DFT results

| formula | space group | case | method | remark | result | lab value |
|---|---|---|---|---|---|---|
| Ni3In2Sb2 | Cm | +1.5% biaxial strain in the (010) plane | PET-OMat-S (machine-learned potential) | - | volume 18.4 Å³/atom | - |
| antimony telluride | - | 2D sheet, +0.8% uniaxial strain along a shortest lattice vector | HSE06@PBE | - | calculated smallest direct gap 1.156 eV | - |
| B2 TaRu | Pm-3m | - | SCAN | - | volume 15.5 Å³/atom | volume = 16.19 Å³/atom (diffraction) |
| rock-salt RbH | Fm-3m | - | PET-OMAD-S (machine-learned potential) | - | longitudinal speed of sound in a polycrystal 3.155 km/s; transverse speed of sound in a polycrystal 1.815 km/s; elastic Debye temperature 202.2 K | - |
| RuNi3Si8 | Cmmm | - | DFT (LDA) | - | calculated band gap 0.00 eV | - |
| LaLuSi2O7 | C2 | +6.75% shear strain between [100] and [010] | DFT-r2SCAN | - | mean electron mass 0.56 m_e | - |
| rhombohedral CdSiN2 | R3m, No. 160 | at 8 GPa | PBE+D3 | without LO-TO splitting | top optical phonon 1107 cm-1 | - |
| rhombohedral Al2B3As5 | R3m, No. 160 | - | DFT-r2SCAN | - | density 4.445 g/cm³; mean distance to the nearest neighbour 2.164 Å; lattice constant a 3.625 Å; lattice constant c 45.41 Å; mean distance from the As site to its first shell of neighbours 2.226 Å | - |
| tetragonal Fe6CoNi5 | P4/mmm, No. 123 | - | DFT-PBEsol | - | lattice constant a 3.511 Å; lattice constant c 10.49 Å; density 8.825 g/cm³; mean distance to the nearest neighbour 2.475 Å | - |
| In2SbBr | P-6m2 | - | revTPSS | - | calculated band gap 0.00 eV | - |
| monoclinic ordered Mg0.5Zn0.5SnO3 | Cm, No. 8 | - | DFT-PBE | - | energy of formation -1.73 eV/atom | - |
| Zn5Ga | P-6m2 | -1.5% uniaxial strain along [1-100] | DFT-PBEsol | - | uniaxial stress, positive in tension -0.526 GPa | - |
| cubic Mg3Al | Pm-3m, No. 221 | - | DFT-PBEsol | - | density of states within about 0.2 eV of the Fermi level 0.405 states/eV per atom; mean Fermi velocity 10.08 10⁵ m/s; shear modulus (Hill average) 24.64 GPa; Young's modulus (Hill average) 62.86 GPa; elastic constant C11 73.47 GPa; elastic constant C12 33.19 GPa | - |
| tetragonal ordered Sc0.5In0.5N | P4/mmm, No. 123 | - | DFT-PBE | - | shear modulus (Hill average) 111.5 GPa; Young's modulus (Hill average) 275.1 GPa; elastic constant C11 346.5 GPa; elastic constant C12 62.86 GPa; elastic constant C13 114.5 GPa | - |
| monoclinic SnZn2SeTe2 | Cm, No. 8 | - | WC | doubtful: the gap is so narrow that the bands may be crossed or inverted | calculated band gap 0.10 eV | - |
| α-SnO | P4/nmm | -1.5% biaxial strain in the (001) plane | PBE+D3(BJ) | without LO-TO splitting | top optical phonon 476 cm-1 | - |
| SiGe3O8 | Immm | -1% biaxial strain in the (001) plane | PET-OMat-S (machine-learned potential) | - | energy relative to the unstrained cell 3.911 meV/atom; mean in-plane stress, positive in tension -6.827 GPa | - |
| rhombohedral ordered NaTa0.5Nb0.5O3 | R-3, No. 148 | -2% uniaxial strain along [0001] | DFT-PBE | - | mean transverse strain 0.515 % | - |
| hexagonal Ta2Hf3Si | P63/mmc, No. 194 | - | PET-OMat-S (machine-learned potential) | - | shear modulus (Hill average) 57.54 GPa; Young's modulus (Hill average) 150.8 GPa; elastic constant C11 201.4 GPa; elastic constant C12 78.92 GPa; elastic constant C13 107.6 GPa; elastic constant C33 210.4 GPa | - |
| trigonal Sc3Ga5BAl3N12 | P31m, No. 157 | -3% biaxial strain in the (10-10) plane | DFT-PBEsol | - | lowest optical phonon at the zone centre (negative if imaginary) 79.49 cm⁻¹ | - |
| orthorhombic HfTiN | Cmmm, No. 65 | +1.5% biaxial strain in the (001) plane | DFT-PBEsol | - | lattice constant a 7.055 Å; lattice constant b 7.601 Å; lattice constant c 3.099 Å; density 9.608 g/cm³; mean distance to the nearest neighbour 2.136 Å; shortest distance from Hf to its first shell of neighbours 2.212 Å | - |
| In3Al3Sb3PAs2 | Cm | at 2 GPa | DFT-PBEsol | - | lattice constant a 15.81 Å; lattice constant b 4.211 Å; lattice constant c 10.10 Å; density 4.994 g/cm³; mean distance to the nearest neighbour 2.536 Å; shortest distance from Al to its first shell of neighbours 2.388 Å | - |
| trigonal Pt2Pd3Ge2Si3 | P3m1, No. 156 | at 2.5 GPa | DFT-r2SCAN | - | density of states within about 0.2 eV of the Fermi level 0.382 states/eV per atom | - |
| rhombohedral ScGaO3 | R32, No. 155 | - | DFT-r2SCAN | - | energy of formation -2.93 eV/atom | - |
| trigonal ordered Ta1.5Nb1.5CP2 | P-3m1, No. 164 | - | MACE-MPA-0 (machine-learned potential) | - | bulk modulus 171 GPa | - |
| moissanite-6H (silicon carbide) | - | +2% biaxial strain in the (10-10) plane | GLLB-SC | - | mean electron mass 0.50 m_e | unstrained SiC (6H, P63mc): electron mass = 0.61 m_e |
| rhombohedral CoFe | R-3m, No. 166 | - | DFT-PBEsol | - | volume 10.7 Å³/atom | CoFe (Pm-3m): volume = 11.66 Å³/atom (diffraction) |
| monoclinic ordered IrPdSi1.5Ge0.5 | Pm, No. 6 | - | PET-OMat-S (machine-learned potential) | - | energy of formation -0.57 eV/atom | - |
| Ta3Nb3C2N4 | Cm | +1% biaxial strain in the (001) plane | DFT-PBEsol | - | density of states within about 0.4 eV of the Fermi level 0.337 states/eV per atom; energy relative to the unstrained cell 4.062 meV/atom; mean in-plane stress, positive in tension 6.093 GPa | - |
| monoclinic tungsten trioxide | P21/c, No. 14 | - | r²SCAN0 | - | calculated band gap 3.85 eV | WO3 (phase not stated): band gap = 2.7 eV (indirect, approximate) |
| trigonal Ge2SiC3 | P3m1, No. 156 | - | rev-vdW-DF2 | - | density of states within about 0.2 eV of the Fermi level 0.198 states/eV per atom | - |
| ordered In0.5Ga0.5S | - | 2D sheet, on the lattice of InGaSe2 | DFT (LDA) | - | lowest optical phonon at the zone centre (negative if imaginary) 54.87 cm⁻¹ | - |